| Formula | Space group | Case | Functional | Remark | Result | expt. |
|---|---|---|---|---|---|---|
| ordered Sn0.0625Ge0.0625Si0.875 | P-42m | neutral Ge-on-Si antisite (GeSi) (site 4 of 5), supercell size: 32 atoms | PBE0@PBE | - | calculated maximum gap around the Fermi energy 1.444 eV; calculated ε(lowest unoccupied) − ε(highest occupied) 1.444 eV | - |
| MgZn3O4 | P3m1 | - | DFT (PBEsol) | - | calculated maximum gap around the Fermi energy 1.060 eV; calculated ε(lowest unoccupied) − ε(highest occupied) 1.060 eV | MgZn3O4 (alloy, P63mc): band gap = 3.83 eV (film, optical absorption) |
| ordered Ga0.5Al0.5BN2 | P3m1 | neutral Al-on-B antisite (AlB) (4-fold site), supercell size: 32 atoms | DFT (PBEsol) | - | calculated maximum gap around the Fermi energy 3.370 eV; calculated ε(lowest unoccupied) − ε(highest occupied) 3.370 eV | - |
| Al3ScO6 | R3 | - | DFT (PBEsol) | - | calculated maximum gap around the Fermi energy 5.184 eV; calculated ε(lowest unoccupied) − ε(highest occupied) 5.184 eV | - |
| ordered In0.25Al0.75Sb | Pmm2 | neutral Li interstitial defect (Li_i), supercell size: 32 atoms | LAK | - | calculated maximum gap around the Fermi energy 1.305 eV; calculated ε(lowest unoccupied) − ε(highest occupied) 0.000 eV | - |
| AlScCu2O4 | P2/m | - | vdW-DF-C09 | - | calculated maximum gap around the Fermi energy 2.114 eV; calculated ε(lowest unoccupied) − ε(highest occupied) 2.114 eV | - |
| Li2Cu2SeTe | P4mm | - | HSE06 hybrid DFT | - | calculated maximum gap around the Fermi energy 1.790 eV; calculated ε(lowest unoccupied) − ε(highest occupied) 1.790 eV | - |
| high-temperature clinoenstatite (magnesium metasilicate) | C2/c | Zn atom occupying a Mg lattice site (ZnMg) (site 2 of 2), 1 out of 8 | HSE06@PBE | - | calculated maximum gap around the Fermi energy 6.422 eV; calculated ε(lowest unoccupied) − ε(highest occupied) 6.422 eV | undoped MgSiO3 (enstatite, Pbca): band gap = 8.8 eV (300 K, normal-incidence specular reflectance) |
| In3AgNa2S6 | C2/m | - | r2SCANh | - | calculated maximum gap around the Fermi energy 1.870 eV; calculated ε(lowest unoccupied) − ε(highest occupied) 1.870 eV | - |
| Zn2CdMg3O6 | P3m1 | - | DFT (PBE) | - | calculated maximum gap around the Fermi energy 1.645 eV; calculated ε(lowest unoccupied) − ε(highest occupied) 1.645 eV | - |
| CuRb3O2 | P21/c | neutral O vacancy defect (VO) (7-fold site), supercell size: 24 atoms | HSE06 hybrid DFT | - | calculated maximum gap around the Fermi energy 1.819 eV; calculated ε(lowest unoccupied) − ε(highest occupied) 1.819 eV | - |
| CdAl2SnO6 | P-3m1 | neutral Li interstitial, 30-atom cell | r2SCAN meta-GGA | - | calculated maximum gap around the Fermi energy 0.644 eV; calculated ε(lowest unoccupied) − ε(highest occupied) 0.000 eV | - |
| ordered GeS0.5Se0.5 | Pmn21 | - | rev-vdW-DF2 | - | calculated maximum gap around the Fermi energy 0.803 eV; calculated ε(lowest unoccupied) − ε(highest occupied) 0.803 eV | GeS0.5Se0.5 (alloy, Pnma): band gap = 1.28 eV (optical absorption) |
| BiSrTe2F | - | 2D sheet | HSE06 hybrid DFT | doubtful: the k-mesh, or the interpolation on it, may be too coarse | calculated maximum gap around the Fermi energy 0.935 eV; calculated ε(lowest unoccupied) − ε(highest occupied) 0.935 eV | - |
| MgZnO2 | P3m1 | N substituting for O (next to 1 Mg and 3 Zn), 8.33% N | HSE03 | - | calculated maximum gap around the Fermi energy 1.203 eV; calculated ε(lowest unoccupied) − ε(highest occupied) 1.153 eV; total magnetic moment per cell 1 μB; highest spin magnetic moment among all atomic sites 0.531 μB | Mg0.5Zn0.5O (alloy): band gap = 4.5 eV (film) |
| MgSc2S4 | Fd-3m | neutral Mg vacancy, 28-atom cell | DFT (PBEsol) | - | calculated maximum gap around the Fermi energy 1.585 eV; calculated ε(lowest unoccupied) − ε(highest occupied) 0.000 eV | undoped MgSc2S4 (Fd-3m): band gap = 3.0 eV (powder, 300 K, optical) |